formula; space group; case; method; remark; atomic volume [A^3/atom]; experimental value
TaVC2; R-3m, No. 166; biaxial ε∥ = +0.5%, (0001) plane; PET-MAD-S 1.6 (machine-learned potential); -; 10; -
CsCl-type NiMn; -; biaxial ε∥ = +2.4%, (110) plane; GGA-PBE; not the ground state; 12; unstrained NiMn (Pm-3m): volume 13.23 Å³/atom (diffraction)